At the RPA@r2SCAN level, rhombohedral Sc2AsSb (R-3m) (ordered, space group P2/m, 50% unlike pairs) shows an energy relative to the R-3m order of -0.231 meV/atom. At the PBEsol+SOC level, tetragonal Fe3GaAl2 (P4/mmm) (remark: doubtful) shows a net moment of 0.3 μB per atom. At the OFR2 level, trigonal Hf2Nb2CN (P3m1) shows an energy of formation of -0.9 eV per atom. According to DFT-r2SCAN, orthorhombic Mg4Mo3WN8 (Imm2) (biaxial ε∥ = -2%, (001) plane) has a lattice constant a of 2.854 Å, a lattice constant b of 20.64 Å, a lattice constant c of 5.091 Å, a density of 7.543 g/cm³, a mean distance to the nearest neighbour of 2.100 Å and a shortest distance from N to its first shell of neighbours of 2.095 Å. According to DFT-r2SCAN, CaMoO4 (P4/nbm) has an energy of formation of -2.8 eV per atom. Measurements on CaMoO4 (I41/a) find a formation enthalpy of -1544.6 kJ/mol (298 K). According to DFT-PBEsol, AgRu (P4/mmm) has a net moment of 0.0 μB per atom. According to DFT-PBEsol, VFeCoGa (F-43m) has a volume of 11 Å³ per atom. According to PET-OMat-S (machine-learned potential), Pb3V2O7 (I4/mmm) (remark: without LO-TO splitting) has a top optical phonon of 619 cm⁻¹. According to DFT-PBEsol, rhombohedral Sn7S3SeTe3 (R3m) has an energy of formation of -0.4 eV per atom. At the MACE-MPA-0 (machine-learned potential) level, tetragonal Pb2SnNbO6 (P4/mmm) shows a volume of 14 Å³ per atom. At the DFT-PBEsol level, tetragonal Os4FeGa5 (P4/mmm) ((110) in-plane biaxial strain of +1.6%, no out-of-plane cell relaxation) (remark: doubtful) shows an energy relative to the unstrained cell of 10.57 meV/atom. At the DFT-HSE06 level, hexagonal RbAlAsH (P6_3mc) shows a bulk modulus of 36 GPa. At the rVV10 level, C30H15IN9 (P1) (at 4 GPa) shows a longest distance from I to its first shell of neighbours of 2.090 Å and a change in volume of -16.53 %. According to DFT-PBEsol, cubic Fe3Pt (Pm-3n) (parallel (FM) spin order) has a density of states within about 0.2 eV of the Fermi level of 0.951 states/eV per atom, a spin polarisation near the Fermi level of -53.04 % and a largest spin moment on one atom of 2.660 μB. Experiment gives Fe3Pt (Pm-3m) an ordered moment of 2.7 μB (for Fe). At the PET-OMat-S (machine-learned potential) level, trigonal FeAg2Cu3Sn6 (P3m1) (remark: without LO-TO splitting) shows a top optical phonon of 221 cm⁻¹. At the DFT-HSE06 level, HfSnO4 (P-4m2) shows a calculated smallest direct gap of 3.482 eV. According to DFT-PBEsol, tetragonal KAlTe2 (P4_2/m) (biaxial ε∥ = +1.5%, (001) plane) has a mean electron mass of 0.72 electron masses. According to MACE-MPA-0 (machine-learned potential), tetragonal Co4IrAl5 (P4/mmm) has a shear modulus (Hill average) of 115.1 GPa, a Young's modulus (Hill average) of 289.7 GPa, an elastic constant C11 of 330.5 GPa, an elastic constant C12 of 131.2 GPa, an elastic constant C13 of 142.8 GPa and an elastic constant C33 of 309.0 GPa. At the DFT-PBEsol level, rhombohedral ZnCd3TeSe3 (R3m) shows an energy of formation of -0.5 eV per atom. At the DFT-HSE06 level, rhombohedral Ga3AlBSb5 (R3m) (biaxial ε∥ = +1%, (0001) plane) shows a volume of 27 Å³ per atom. At the DFT-r2SCAN level, orthorhombic CoPt2 (Immm) (↑↑↓↓ spin order) shows a density of states within about 0.4 eV of the Fermi level of 0.934 states/eV per atom, a largest spin moment on one atom of 2.138 μB and an energy relative to the parallel start of 132.7 meV per Co atom. At the DFT-r2SCAN level, orthorhombic CdSnSb2 (Pmm2) shows a volume of 35 Å³ per atom. According to DFT-PBEsol, Mn3PtNi4 (I4/mmm) has a volume of 11 Å³ per atom. According to DFT-PBEsol, hexagonal Mn6BGe2 (P-62m) (uniaxial strain ∥ [11-20]: +0.5%) has a density of states within about 0.2 eV of the Fermi level of 0.734 states/eV per atom, a spin polarisation near the Fermi level of 64.09 %, a largest spin moment on one atom of 2.371 μB, an energy relative to the unstrained cell of 0.137 meV/atom and a uniaxial stress, positive in tension of 1.089 GPa.